Computed values

[G0W0 and the Bethe-Salpeter equation, for the lowest exciton, which may be dark or indirect] orpiment (diarsenic trisulfide), on the r2SCAN+rVV10 structure (remark: estimated for the indirect exciton, with the direct one at 2.96 eV): calculated optical bandgap = 2.73 eV [experimental value: band gap 2.5 eV (monoclinic)]
[optB86b-vdW] aluminum nitride (F4̄3m) (remark: without LO-TO splitting): highest-frequency Γ mode without LO–TO splitting = 649 1/cm [experimental value: AlN (F-43m): highest zone-centre phonon 646 cm⁻¹ (film, infrared spectroscopic ellipsometry)]
[r2SCAN meta-GGA] rock-salt CaSe (Fm-3m): average volume per atom = 26.1 Å³ per atom
[an optimally tuned hybrid with spin-orbit coupling] I6 Pb5 S2 (C2/m), on the r2SCAN+rVV10 structure: calculated VBM–CBM gap = 2.42 eV [experimental value: band gap 1.73 eV (diffuse reflectance)]
[HSE06 hybrid DFT] cesium antimonide Cs₂Sb (Pnma), on the r2SCAN+rVV10 structure: calculated VBM–CBM gap = 0.89 eV
[HSEsol] A-type praseodymium sesquioxide (P3̄m1): average volume per atom = 15.5 Å³ per atom [experimental value: Pr2O3 (P321): volume 15.40 Å³/atom (diffraction)]
[BLYP] infinite-layer LaNiO₂: modulus of elasticity in shear (isotropic) = 53.7 GPa, isotropic modulus of elasticity E = 142 GPa, orientation-averaged Poisson's ratio = 0.323, second-order elastic constant C11 = 251 GPa, second-order elastic constant C12 = 126 GPa, second-order elastic constant C13 = 58.6 GPa
[PBEsol+U] fluorite-type terbium dioxide, 4f electrons in the valence: average volume per atom = 12.2 Å³ per atom [experimental value: volume 11.85 Å³/atom (diffraction)]
[r2SCANh] rock-salt VO (Fm-3m): calculated VBM–CBM gap = 2.89 eV
[BEEF-vdW] beta-manganese monosulfide (F4̄3m): TO phonon frequency at Γ = 266 1/cm
[vdW-DF3-opt2] CsCl-type TlBr (Pm-3m): sound velocity, longitudinal = 2.31 km/s, transverse sound velocity = 1.21 km/s, θ_D = 129 K [experimental value: longitudinal speed of sound 2.142 km/s (CsCl type, single crystal, 298 K, Hill average of single-crystal constants, ultrasonic pulse), transverse speed of sound 1.096 km/s (CsCl type, single crystal, 298 K, Hill average of single-crystal constants, ultrasonic pulse), Debye temperature 115.6 K (CsCl type, single crystal, 298 K, from elastic constants, Hill average of single-crystal constants, ultrasonic pulse)]
[optB86b-vdW] Sb2O3 (Fd-3m): formation enthalpy = -1.39 eV/atom [experimental value: formation enthalpy -344.3 kcal/mol for Sb4O6 (senarmontite, 298 K)]
[optB88-vdW] B2 ruthenium aluminide: bulk modulus K = 205 GPa [experimental value: bulk modulus 208 GPa (polycrystal, experimental column of Table 8)]
[B3LYP] tetragonal zirconium oxide (remark: of the electrons alone, at long wavelengths): refractive index (RI) = 2.18, optical anisotropy Δn = 0.129 [experimental value: ZrO2 (baddeleyite, P21/c): size of the birefringence 0.07 (greatest minus least index); ZrO2 (tetragonal, P42/nmc): refractive index 2.05 (film, visible region, approximate)]
[PET-OMat, harmonic, on a structure that the potential relaxed and DFT didn't] tetragonal sodium thiophosphate (P4̄2₁c) (remark: without LO-TO splitting): highest-frequency Γ mode without LO–TO splitting = 537 1/cm [experimental value: highest zone-centre phonon 570 cm⁻¹ (powder, 100 K, Raman)]
[PBE+U] LaVO4 (P21/c): calculated VBM–CBM gap = 3.54 eV [experimental value: band gap 3.5 eV (monoclinic monazite, powder)]
[BLYP] ytterbium nickel phosphide Yb₂Ni₁₂P₇ (P6̄): magnetic moment = 0.00 Bohr magnetons per atom
[revPBE+D3] L12 Zr₃Al: average volume per atom = 19.8 Å³ per atom [experimental value: volume 21.18 Å³/atom (diffraction)]
[DFT (PBE)] tetragonal triuranium silicide: average volume per atom = 19.2 Å³ per atom [experimental value: volume 19.77 Å³/atom (diffraction)]
[DFT (PBE)] Li2 Mo2 O11 Se2 (Pmn2₁): calculated VBM–CBM gap = 2.35 eV
[revTPSS] Heusler Co₂TiAl: Co spin magnetic moment m_s = 0.65 μB [experimental value: ordered moment 0.35 μB (for Co)]
[vdW-DF3-opt2] cadmium tetraphosphide (P2₁/c): average volume per atom = 20.5 Å³ per atom [experimental value: volume 20.67 Å³/atom (diffraction)]
[G₀W₀@r2SCAN] α-trimanganese tetroxide, on the r2SCAN+U structure: calculated VBM–CBM gap = 2.24 eV
[vdW-DF3-opt2] rock-salt magnesium sulphide (Fm3̄m): bulk modulus K = 78 GPa [experimental value: bulk modulus 78.9 GPa (powder, high-pressure equation of state)]